{"compound": "L12 YPt₃", "method": "r2SCAN, corrected for spin-orbit coupling", "formation energy [eV/atom]": -1.0, "lab value": "formation enthalpy -347.6 kJ/mol (direct synthesis calorimetry)"}
{"compound": "Ba6Al4(B6O13)(B6O14)(BO3)2", "space_group": "P-1", "method": "r2SCAN+rVV10", "unit-cell parameter a [Å]": 6.994, "length of lattice vector b [Å]": 13.835, "unit cell dimension c [Å]": 14.700, "interaxial angle alpha [deg]": 86.36, "lattice parameter β [deg]": 89.05, "unit-cell parameter γ [deg]": 83.25}
{"compound": "rock-salt ZrN", "space_group": "Fm-3m", "method": "DFT-PBEsol", "unit-cell parameter a [Å]": 4.553, "lab value": "a = 4.57 Å"}
{"compound": "FeB-type titanium monosilicide", "space_group": "Pnma", "method": "SCAN", "volume [Å^3/atom]": 15}
{"compound": "rock-salt RbCl", "space_group": "Fm-3m", "method": "BEEF-vdW", "modulus of elasticity in shear (isotropic) [GPa]": 7.65, "E_iso [GPa]": 19.4, "ν_iso": 0.270, "elastic constant C11 [GPa]": 32.6, "elastic constant C12 [GPa]": 4.8, "elastic constant C13 [GPa]": 4.8, "lab value": "shear modulus 7.61 GPa (rock salt, 298 K, Hill average from single-crystal stiffnesses, ultrasonic pulse), Young's modulus 21 GPa (cubic, polycrystal, 293 K), Poisson's ratio 0.29 (cubic, 293 K, polycrystalline average calculated from single-crystal elastic data), C11 36.1 GPa (single crystal, 300 K), C12 6.49 GPa (NaCl structure, single crystal, 4.2 K, adiabatic)"}
{"compound": "rutile osmium dioxide", "method": "r2SCAN0", "m_spin(Os) [μB]": 0.94}
{"compound": "L12 ScRh₃", "method": "r2SCAN0", "volume [Å^3/atom]": 14, "lab value": "volume 14.81 Å³/atom (diffraction)"}
{"compound": "Ba₃ThSe₇", "space_group": "Imm2", "method": "rVV10", "unit-cell parameter a [Å]": 5.886, "length of lattice vector b [Å]": 12.613, "unit cell dimension c [Å]": 9.636}
{"compound": "face-centered cubic iridium", "method": "r2SCAN+D4", "unit-cell parameter a [Å]": 3.835, "lab value": "a = 3.84 Å (fcc, 298 K)"}
{"compound": "cotunnite-type lead(II) bromide", "method": "r2SCANh", "theoretical band gap [eV]": 4.1, "lab value": "band gap 4.1 eV (8 K, two-photon excitation spectroscopy)"}
{"compound": "cubic strontium fluoride", "method": "PET-OMATPES (a learned potential that was trained on r2SCAN), at its own relaxed structure and not DFT's", "formation energy [eV/atom]": -4.2, "lab value": "formation enthalpy -1223 kJ/mol (298 K)"}
{"compound": "RbSc(SeO₃)₂", "space_group": "P6₃mc", "method": "r2SCAN0", "unit-cell parameter a [Å]": 5.584, "unit cell dimension c [Å]": 12.278, "lab value": "a = 5.593, c = 12.233 Å (298 K, diffraction)"}
{"compound": "iridium(III) sulfide (Ir₂S₃)", "space_group": "Pbcn", "method": "r2SCAN-L", "formation energy [eV/atom]": -0.5, "lab value": "formation enthalpy -234 kJ/mol"}
{"compound": "Nb₃Se₅Cl₇", "space_group": "P2₁/m", "system": "lattice parameters and atomic positions from r2SCAN+rVV10", "method": "HISS", "theoretical minimum vertical gap between the valence and conduction bands [eV]": 2.45, "lab value": "band gap 1.49 eV (monoclinic, 300 K)"}
{"compound": "2H-tin disulfide", "space_group": "P-3m1", "method": "vdW-DF3-opt2", "formation energy [eV/atom]": -0.4, "lab value": "formation enthalpy -153.6 kJ/mol (hexagonal, 298.15 K)"}
{"compound": "Ag2WO4", "space_group": "Pnn2", "method": "r2SCAN0", "theoretical band gap [eV]": 4.4, "lab value": "optical gap 3.22 eV (at an unstated temperature, on a commercial sample)"}
{"compound": "lanthanum oxytelluride (La₂O₂Te)", "space_group": "I4/mmm", "system": "r2SCAN-optimized structure", "method": "DFT-HSE06", "theoretical minimum vertical gap between the valence and conduction bands [eV]": 3.06}
{"compound": "barium tetratitanate (BaTi₄O₉)", "space_group": "Pmmn", "method": "DFT-PBEsol", "electronic contribution to the dielectric constant": 5.76}
{"compound": "Cd₄As₂I₃", "space_group": "Pa-3", "method": "DFT-PBEsol", "volume [Å^3/atom]": 30, "lab value": "volume 30.46 Å³/atom (diffraction)"}
{"compound": "EuGa₂Se₄", "space_group": "Fddd", "method": "BLYP", "unit-cell parameter a [Å]": 13.216, "length of lattice vector b [Å]": 22.104, "unit cell dimension c [Å]": 22.415, "lab value": "a = 12.736, b = 21.336, c = 21.579 Å (diffraction, on the paper's own axes)"}
{"compound": "α-calcium hydride", "method": "DFT-PBE", "volume [Å^3/atom]": 12, "lab value": "volume 12.25 Å³/atom (150 K, diffraction)"}
{"compound": "LiGaO2", "space_group": "Pna21", "system": "on the r2SCAN structure", "method": "mTASK", "theoretical minimum vertical gap between the valence and conduction bands [eV]": 5.43, "lab value": "band gap 5.2 eV"}
{"compound": "Mg₁₀Si₃O₁₄(OH)₄", "space_group": "Pnn2", "method": "r2SCAN0", "elastic constant C33 [GPa]": 308, "elastic constant C44 [GPa]": 98.1, "elastic constant C66 [GPa]": 98.3}
{"compound": "Na2In2SiS6", "space_group": "Cc", "method": "PBE0", "theoretical minimum vertical gap between the valence and conduction bands [eV]": 4.20, "lab value": "band gap 3.27 eV (monoclinic)"}